DFT results

ClOF₃ in P2₁/m by r2SCAN+rVV10 → theoretical band gap 4.29 eV
IrAs₃ (iridium arsenide) in Im3̄ by r²SCAN → volume 19.3 Å³/atom [lab value: volume = 18.97 Å³/atom (diffraction)]
Cs₂NaMnF₆ (cesium sodium manganese fluoride) in C2/m by r2SCAN+U → volume 17.2 Å³/atom
fluorite-type BaCl₂, no spin by r²SCAN → formation energy -2.95 eV/atom [lab value: BaCl2 (α, Pnma): formation enthalpy = -858.6 kJ/mol (298.15 K, solution calorimetry)]
TaCu₃Te₃S in R3m by r²SCAN → formation energy -0.42 eV/atom
TlCrSe₂ (thallium chromium selenide) in R3m by r²SCAN → largest atomic moment 2.98 μB, magnetisation 0.37 T, size of the spin polarisation at Fermi level 77 %, lead of parallel spins over the best other order 2 meV per magnetic atom
Ba₂ScAlTe₅ (barium scandium aluminum telluride) in Cmc2₁ by HSE06 → theoretical band gap 1.65 eV
rutile-type ReO₂ by PBE → magnetic moment 0.00 μB/atom